Q: What does HSE06 give for BaRuP(101) surface [P4/nmm] (3.7 Å film)?
A: The density of states within about 0.2 eV of the Fermi level is 0.856 states/eV per atom.

Task: estimate the OFR2 result for In substituting for Sn (InSn) (12-fold site) in Y₂Sn₃Sb [I4₁/amd] (1 in 12) (remark: doubtful: it includes the strain energy of another functional's geometry).
Answer: substitution energy 0.38 eV

Q: What does HSE06+D3(BJ) give for S substituting for Te (STe) (site 2 of 5) in TiPt₄Se₅Te₅ [P3m1] (1 in 15)?
A: The density of states within about 0.4 eV of the Fermi level is 0.266 states/eV per atom, the spin polarisation near the Fermi level is 21.59 %, the net spin moment of the cell is 0.858 μB and the largest spin moment on one atom is 0.288 μB.

Task: estimate the HISS result for Co₂NiAl₃(112̄0) surface [P3m1] (8.1 Å film).
Answer: density of states within about 0.2 eV of the Fermi level 0.270 states/eV per atom, spin polarisation near the Fermi level 24.96 % and largest spin moment on one atom 1.945 μB

Task: estimate the PBEsol result for InAl₅As₆(100) surface [C2] (18.3 Å film).
Answer: surface energy 0.80 J/m²

Q: What does WC give for Ti₄CoPd [P4/mmm] (remark: doubtful: it includes the strain energy of another functional's geometry)?
A: The formation energy is -0.38 eV per atom.

Task: estimate the PBEsol result for KErTe2 [R-3m].
Answer: net magnetic moment 0.71 μB per atom

Q: What does PBEsol give for the (112̄0) surface plane of lanthanum platinum bismuthide (LaPtBi) [P6₃mc] (9.4 Å film)?
A: The surface energy is 0.97 J/m².

Q: What does r2SCAN give for a neutral P-on-As antisite (PAs) (site 2 of 3) in In₄Al₂P₃As₃ [R3] (24-atom cell)?
A: The mean outward shift of the defect site's first shell of neighbours is -0.061 Å and the largest shift of a host atom is 0.065 Å.

Q: What does PBEsol give for V₄Se₃S [Pm]?
A: The formation energy is -0.73 eV per atom.

Q: What does r2SCAN give for a neutral Co vacancy (next to 4 Co, 2 Nb, 4 Ru and 2 Ta) in Ta2NbRu4Co5 [Pm] (24-atom cell)?
A: The density of states within about 0.4 eV of the Fermi level is 1.027 states/eV per atom.

Task: estimate the r²SCAN-L result for Sr2CaPt4Ga3 [P-4m2].
Answer: density of states within about 0.4 eV of the Fermi level 0.489 states/eV per atom

Task: estimate the PET-OMat-S (machine-learned potential) result for the (10-10) surface of Zr3PtPd2Zn3 [P-62m] (6.2 Å film).
Answer: surface energy 1.65 J/m²

Q: What does PBEsol give for a neutral H interstitial in Ba2CuGa3Ge4 [P-4m2] (30-atom cell)?
A: The density of states within about 0.4 eV of the Fermi level is 0.305 states/eV per atom.

Task: estimate the SOGGA11 result for Y₂Sc₂BiTe₃ [Cmmm].
Answer: density of states within about 0.4 eV of the Fermi level 0.646 states/eV per atom and energy of mixing from Sc4BiTe3 and Y4BiTe3 in the Cmmm structure 20.39 meV/atom

Task: estimate the PET-MAD-S 1.6 (machine-learned potential) result for Sc₆Rh₅Ge(001) surface [Immm] (20.5 Å film).
Answer: surface energy 1.77 J/m²

Q: What does PBEsol give for Pb substituting for Sn (PbSn) in zeta′-Au₅Sn (1 in 4)?
A: The density of states within about 0.4 eV of the Fermi level is 0.269 states/eV per atom.

Task: estimate the rev-vdW-DF2 result for Bi substituting for Cd (BiCd) in Mg₂CdZnS₄ [I4̄2m] (1 in 4) (remark: doubtful: it includes the strain energy of another functional's geometry).
Answer: substitution energy 2.53 eV

Task: estimate the r²SCAN+D4 result for Cd5Se3Te2 [Cm].
Answer: calculated widest gap near the Fermi level 0.609 eV and calculated gap between filled and empty levels 0.609 eV
Measurements on CdSe0.6Te0.4 (hexagonal, P63mc) find a band gap of 1.55 eV (film, optical absorption).

Q: What does PBEsol give for Ti2W2CoPt3Si8 [C2/m] (remark: doubtful: the cell and its end members may not have kept one structure)?
A: The energy of mixing from TiWPt2Si4 and TiWCo2Si4 in the P2/m structure is 2.163 meV/atom.

Task: estimate the HSEsol result for the (11-20) surface of Y2AsSb [P63/mmc] (4.2 Å film).
Answer: calculated band gap 1.43 eV

Task: estimate the MS-PBEl result for Cd substituting for Zn (CdZn) in Mg₂HgZnTe₄ [P4̄m2] (1 in 4) (remark: doubtful: it includes the strain energy of another functional's geometry).
Answer: substitution energy -0.16 eV

Q: What does r²SCAN-L give for Si substituting for Al (SiAl) (next to 8 Ag and 4 Al) in Ag₅Al₃ [P4̄m2] (1 in 12) (remark: doubtful: it includes the strain energy of another functional's geometry)?
A: The substitution energy is 1.00 eV.

Q: What does LDA give for the (10-10) surface of CoAl5 [P-3m1] (9.7 Å film)?
A: The density of states within about 0.2 eV of the Fermi level is 0.604 states/eV per atom and the largest spin moment on one atom is 0.000 μB.

Task: estimate the HSE06 result for Fe₅Co₆Al(001) surface [Immm] (17.9 Å film).
Answer: net magnetic moment 2.08 μB per atom

Task: estimate the HSE06 result for the (0001) surface of Sc2Ni6Si [P-3m1] (15.9 Å film).
Answer: calculated band gap 0.00 eV

Task: estimate the optB86b-vdW result for IrCuAl₂ [Cmme].
Answer: density of states within about 0.4 eV of the Fermi level 0.088 states/eV per atom

Q: What does PBEsol give for RuRh₂NiAl₄ [P4mm]?
A: The elastic constant C33 is 356.4 GPa, the elastic constant C44 is 118.0 GPa, the Poisson's ratio (Hill average) is 0.267, the longitudinal speed of sound in a polycrystal is 6.775 km/s, the transverse speed of sound in a polycrystal is 3.821 km/s and the elastic Debye temperature is 540.9 K.

Q: What does r²SCAN+SOC give for Zr₂Pt₂Ga(010) surface [C2/c] (11.2 Å film) (remark: doubtful: it includes the strain energy of another functional's geometry)?
A: The surface energy is 1.82 J/m².

Task: estimate the LDA result for a neutral Pb-on-Ta antisite (PbTa) in K₃Ta₂PbO₉ [P3̄m1] (30-atom cell, from the pure elements) (remark: doubtful: it includes the strain energy of another functional's geometry).
Answer: formation energy 10.71 eV

Task: estimate the r2SCAN result for a (010) film of VNi₂Ge (about 8 Å thick (on the ordered crystal's own axes)).
Answer: work function 4.62 eV

Q: What does r2SCAN give for Mg substituting for Ti (site 2 of 4) in Ti5NbC3 [C2/m] (1 in 20)?
A: The lattice constant a is 9.558 Å, the lattice constant b is 7.096 Å, the lattice constant c is 7.853 Å, the mean distance from the doped site to its 3 nearest neighbours is 2.205 Å and the change in volume per atom is 0.465 %.